Calculated properties

[PET-OMat-S (machine-learned potential)] Zr2IrCo3 intermetallic in R-3m: shear modulus (VRH average) = 82.65 GPa, VRH Young's modulus = 215.0 GPa, elastic constant C11 = 297.9 GPa, elastic constant C12 = 124.1 GPa, elastic constant C13 = 126.5 GPa, elastic constant C33 = 269.7 GPa
[GGA-PBEsol] Li2CuSb in F-43m: shear modulus (VRH average) = 38.66 GPa, VRH Young's modulus = 95.12 GPa, elastic constant C11 = 82.23 GPa, elastic constant C12 = 47.05 GPa, elastic constant C44 = 65.00 GPa
[GGA-PBEsol] cesium rubidium gold iodide Cs2Rb2AuI3 in Cmmm: shear modulus (VRH average) = 4.79 GPa, VRH Young's modulus = 12.44 GPa, maximum zone-centre phonon frequency ω_max of the modelled cell = 79.90 1/cm, Poisson's ratio (Hill) = 0.300, longitudinal sound speed in the polycrystalline material = 1.993 km s⁻¹, transverse elastic wave velocity in the polycrystal = 1.066 km s⁻¹
[GGA-PBEsol] wolframite-type gallium niobate: shear modulus (VRH average) = 78.51 GPa, VRH Young's modulus = 208.8 GPa, total-energy difference E − E_C2/m = 5.37 meV per atom, Poisson's ratio (Hill) = 0.330, longitudinal sound speed in the polycrystalline material = 7.225 km s⁻¹
[r²SCAN] B20 cobalt monosilicide in P2_13: shear modulus (VRH average) = 133.1 GPa, VRH Young's modulus = 338.0 GPa, elastic constant C11 = 417.0 GPa, elastic constant C12 = 157.9 GPa, elastic constant C44 = 135.6 GPa, Poisson's ratio (Hill) = 0.269; vs lab value: C11 345.3 GPa (single crystal, 300 K), C12 133.2 GPa (single crystal, 6.5 K, sound velocities), C44 115.9 GPa (single crystal, 300 K)
[GGA-PBEsol] lithium zinc bromide in I-4: shear modulus (VRH average) = 6.43 GPa, VRH Young's modulus = 16.74 GPa, elastic constant C11 = 20.12 GPa, elastic constant C12 = 13.33 GPa, elastic constant C13 = 10.74 GPa, elastic constant C33 = 17.81 GPa
[GGA-PBEsol] CdAgCuSiS2Te2 in C2: shear modulus (VRH average) = 19.09 GPa, VRH Young's modulus = 51.69 GPa, maximum zone-centre phonon frequency ω_max of the modelled cell = 436.4 1/cm, excess enthalpy over a mechanical mixture of Fmm2 Cu2CdSiS2Te2 and Fmm2 Ag2CdSiS2Te2 = -1.803 meV per atom, Poisson's ratio (Hill) = 0.354, longitudinal sound speed in the polycrystalline material = 3.945 km s⁻¹
[PET-OMat-S (machine-learned potential)] Zr4Pt2CN in P-3m1: shear modulus (VRH average) = 49.91 GPa, VRH Young's modulus = 136.2 GPa, elastic constant C11 = 215.2 GPa, elastic constant C12 = 112.0 GPa, elastic constant C13 = 159.4 GPa, elastic constant C33 = 239.1 GPa
[PET-OMat-S (machine-learned potential)] lanthanum lutetium hydride LaLuH4 in P4/mmm, 1 + 1 superlattice: shear modulus (VRH average) = 47.66 GPa, VRH Young's modulus = 118.2 GPa, Poisson's ratio (Hill) = 0.240, longitudinal sound speed in the polycrystalline material = 4.469 km s⁻¹, transverse elastic wave velocity in the polycrystal = 2.615 km s⁻¹, Debye temperature (elastic) = 370.8 K
[PET-OMat-S (machine-learned potential)] GdYIr3Ga intermetallic in R3m: shear modulus (VRH average) = 57.74 GPa, VRH Young's modulus = 154.5 GPa, elastic constant C11 = 263.5 GPa, elastic constant C12 = 95.60 GPa, elastic constant C13 = 112.6 GPa, elastic constant C33 = 260.9 GPa
[PET-OMat-S+D3(BJ) (machine-learned potential)] Sn2PtS4Se2 in C2/m: shear modulus (VRH average) = 24.63 GPa, VRH Young's modulus = 62.05 GPa, Poisson's ratio (Hill) = 0.260
[HSE] Sr4Ag intermetallic in Pm-3m: shear modulus (VRH average) = 8.77 GPa, VRH Young's modulus = 22.09 GPa, elastic constant C11 = 33.09 GPa, elastic constant C12 = 6.40 GPa, elastic constant C44 = 6.58 GPa, Poisson's ratio (Hill) = 0.259
[PET-OMat-S (machine-learned potential)] copper mercury lead sulfide Cu2HgPbS4 in I-42m: shear modulus (VRH average) = 19.88 GPa, VRH Young's modulus = 53.56 GPa, elastic constant C11 = 74.27 GPa, elastic constant C12 = 48.83 GPa, elastic constant C13 = 51.26 GPa, elastic constant C33 = 73.98 GPa
[PET-OMat-S (machine-learned potential)] LaPd4Zn intermetallic in Cmmm: shear modulus (VRH average) = 42.48 GPa, VRH Young's modulus = 113.5 GPa, Poisson's ratio (Hill) = 0.336, longitudinal sound speed in the polycrystalline material = 4.275 km s⁻¹, transverse elastic wave velocity in the polycrystal = 2.125 km s⁻¹, Debye temperature (elastic) = 268.3 K
[HSE] NbAlCo4 intermetallic in F-43m (remark: doubtful): shear modulus (VRH average) = 57.93 GPa, VRH Young's modulus = 149.8 GPa, elastic constant C11 = 170.3 GPa, elastic constant C12 = 95.30 GPa, elastic constant C44 = 77.51 GPa, Poisson's ratio (Hill) = 0.292
[PET-OMAD-S (machine-learned potential)] Ag2CaSeTe in P3m1: shear modulus (VRH average) = 17.58 GPa, VRH Young's modulus = 47.36 GPa, elastic constant C11 = 80.08 GPa, elastic constant C12 = 40.61 GPa, elastic constant C13 = 37.23 GPa, elastic constant C33 = 73.85 GPa